| compound | space group | case | theory | remark | result | measured |
|---|---|---|---|---|---|---|
| trigonal Ge13Si3 | No. 156 | As-on-Ge substitution (site 1 of 13), 7.69% As-doped | AM05 | - | calculated energy of the lowest unoccupied state relative to the highest occupied state 0.000 eV | - |
| trigonal FeNiTe2 | No. 164 | - | DFT (PBEsol) | - | frequency of the lowest Γ-point optical mode (negative values denote imaginary frequencies) 92.56 cm-1 | - |
| rhombohedral Al2CS | No. 160 | (11-20) facet, 8.6 Å thick layer | PBE0@PBE | - | ionisation energy 5.54 eV | - |
| Fe5Ni2 | C2/m | - | DFT (PBE) | doubtful: it includes the strain energy of another functional's geometry | formation energy 0.06 eV per atom | - |
| tetragonal PtNiGeSi | No. 99 | - | PET-OMat-S (machine-learned potential) | - | volume per atom 14.1 A^3/atom | - |
| monoclinic In3Al2GaN6 | No. 8 | - | PET-OMat-S (machine-learned potential) | - | volume per atom 13.3 A^3/atom | - |
| orthorhombic lanthanum orthotantalate | No. 36 | P-on-O substitution (site 3 of 4), 1 of 16 replaced | PBE0@PBE | doubtful | calculated maximum gap around the Fermi energy 2.212 eV | - |
| monoclinic LiCuAl10O16 | No. 10 | neutral interstitial F atom, calculated in a cell of 28 atoms | DFT (PBEsol) | - | total spin moment m_s of the cell 1 μ_B; max. atomic spin moment m_s 0.610 μ_B | - |
| rock-salt TaC | Fm-3m | neutral Ta vacancy, 32-atom cell, Ta-rich | DFT (r2SCAN) | doubtful | defect formation energy 4.01 eV | - |
| MgCu2-type SrAl2 | Fd-3m | neutral Al vacancy, 48-atom cell, Sr-rich | MACE-MPA-0 (machine-learned potential) | - | defect formation energy 0.86 eV | - |
| tetragonal TiNiCu | No. 107 | (110) facet, 10.8 Å thick layer | DFT-LDA | - | N(E) within ~0.2 eV of E_F 0.601 states/eV per atom | - |
| rhombohedral gallium monosulfide | No. 166 | two-dimensional (2D) nanosheet, 2 monolayers | HSE06@PBE | - | ionisation energy 6.44 eV | GaS (P63/mmc): ionisation energy 6.5 eV (ultraviolet photoemission in ultrahigh vacuum) |
| As2Se3 | P21/c | sheet, 3 layers | hybrid DFT (HSE06) | - | calculated lowest direct bandgap 1.853 eV | bulk As2Se3 (phase not stated): smallest direct gap 2.0 eV (single crystal, 300 K, optical absorption) |
| monoclinic Hf3ZrS5Se3 | No. 8 | neutral Se monovacancy (site 1 of 3), calculated in a cell of 24 atoms | r²SCAN+D3(BJ)-ATM | doubtful: the moment doesn't fit the electron count, so bands are partly filled on this k-mesh | total spin moment m_s of the cell 1.447 μ_B; max. atomic spin moment m_s 0.135 μ_B | - |
| tetragonal CaBe2Ge2 | No. 129 | (100) facet, 4.0 Å thick layer | PW91 | doubtful: it includes the strain energy of another functional's geometry | surface energy σ 0.87 J/m² | - |
| orthorhombic TaNbAsP | No. 44 | (010) facet, 3.4 Å thick layer | DFT (r2SCAN) | doubtful: it includes the strain energy of another functional's geometry | surface energy σ 1.85 J/m² | - |
| Mg2GaAl3O8 | C2/m | neutral Al vacancy (4-fold site), 28-atom cell, from the pure elements | DFT (PBE) | - | defect formation energy 11.90 eV | - |
| monoclinic SnGe2Si5 | No. 8 | - | PBE0 | - | calculated E_gap 1.63 eV | - |
| monoclinic BaSrPb2S4O16 | No. 6 | - | HSE06@PBE | - | calculated E_gap 5.82 eV | - |
| RuRh | R-3m | (11-20) surface, 5.3 Å film | DFT (PBEsol) | - | surface energy σ 3.11 J/m² | - |
| hexagonal boron monoarsenide | No. 187 | - | DFT (PBE) | doubtful: it includes the strain energy of another functional's geometry | formation energy 0.37 eV per atom | - |
| monoclinic silver diphosphide | No. 14 | (001) facet, 3.6 Å thick layer | DFT (PBEsol) | - | surface energy σ 0.81 J/m² | - |
| ScCd3 | - | (0001) film, about 7 Å thick, with Mg for the outermost Cd | DFT (PBEsol) | doubtful | N(E) within ~0.2 eV of E_F 0.816 states/eV per atom | - |
| monoclinic Mo2S3Se | No. 8 | two-dimensional (2D) nanosheet, 2 monolayers | HSE06@PBE | doubtful | E_vac − E_CBM 3.56 eV | - |